{"compound": "Pd₃Se₇TaTe", "space_group": "Pm", "method": "r2SCAN+D3(BJ)", "calculated E_g [eV]": 0.00}
{"compound": "GaS", "space_group": "R3̄m", "expt.": "GaS (3-layer polytype, R-3m): band gap 2.55 eV (film, room-temperature photoluminescence)", "method": "DFT-PBEsol", "calculated E_g [eV]": 1.55}